DFT results

ordered Ca<sub>3</sub>AsCl<sub>1.5</sub>Br<sub>1.5</sub> (space group Pmmm), -1.5% isotropic strain within the (001) plane; PBEsol; theoretical direct band gap: 1.480 eV
wolframite-type MgWO<sub>4</sub> (space group P2/c); AM05; theoretical direct band gap: 3.323 eV; vs lab value: band gap 4.06 eV (wolframite, direct, optical absorption)
Al5PAs3Sb (space group Imm2), -1.2% biaxial strain in the (001) plane; PBE; theoretical direct band gap: 1.097 eV
AgScS<sub>2</sub> (space group R3m); PBE0; theoretical direct band gap: 3.757 eV
BN, isolated sheet; r²SCAN; theoretical direct band gap: 5.429 eV
post-perovskite MgGeO<sub>3</sub> (space group Cmcm); r²SCAN; theoretical direct band gap: 3.505 eV; vs lab value: MgGeO3 (Pbca): optical gap 5.68 eV (polycrystal, 295 K, diffuse reflectance)
AgTe (space group Pnma); HSE06@PBE; theoretical direct band gap: 0.788 eV; vs lab value: band gap 0.73 eV (orthorhombic)
In<sub>2</sub>AlP<sub>2</sub>As (space group I-4m2); PBE0@PBE; theoretical direct band gap: 2.230 eV